Task: estimate the r²SCAN result for CrCl$_2$ (space group Cc, #9).
Answer: volume 23.3 Å^3/atom
As measured, CrCl2 (Pnnm) has a volume of 22.88 Å³/atom (diffraction).

Q: What does r²SCAN+rVV10 give for FeMgCsTe$_3$ (space group Cmcm, #63)?
A: The volume is 33.8 Å^3/atom.

Task: estimate the r²SCAN result for Cd$_3$K$_5$Rb$_5$O$_8$ (space group Cm, #8).
Answer: volume 20.7 Å^3/atom

Task: estimate the PBE result for Zn$_2$CuLa (space group Cmcm, #63).
Answer: volume 19.5 Å^3/atom